SCAN gives Zr2TiMoN4 in I-4m2, #119 ((001) in-plane biaxial strain of +2%) an electronic density of states near the Fermi level (within about 0.2 eV) of 0.558 states/eV per atom.
r²SCAN gives BiTaSe4 in I41/a, #88 (remark: doubtful: it includes the strain energy of another functional's geometry) a total energy with respect to the Cmmm structure of -2.50 meV per atom.
MACE-MPA-0+D3(BJ) (machine-learned potential) gives ZrSSe in P3m1, #156 a ΔH_f of -1.5 eV/atom.
SevenNet-0 (machine-learned potential) predicts that Zn4InAlO7 in P63/mmc, #194 (remark: without LO-TO splitting) has a top zone-centre optical mode of 647 cm^-1.
GGA-PBEsol predicts that Hg2Zn2Sb2BrCl in P3m1, #156 has a volume per atom of 30 Å^3/atom.
GGA-PBE gives a 2D sheet of InTe a CBM depth below vacuum of 4.0 eV.
SevenNet-0 (machine-learned potential) gives Ta2O5 in Pmm2, #25 (remark: doubtful) a volume per atom of 13 Å^3/atom. In the lab, Ta2O5 (Pmmm) shows a volume of 12.73 Å³/atom (diffraction).
r²SCAN predicts that Cs3Sb in P63/mmc, #194 has a mass density of 3.839 g/cc, an average nearest-neighbor distance ⟨d_NN⟩ of 3.877 angstrom, a cell length a of 6.645 angstrom, a c lattice constant of 11.77 angstrom and an average Cs-site bond length (first coordination sphere) of 4.213 angstrom. When Cs3Sb (cubic) is measured, the density is 4.4 g/cm³.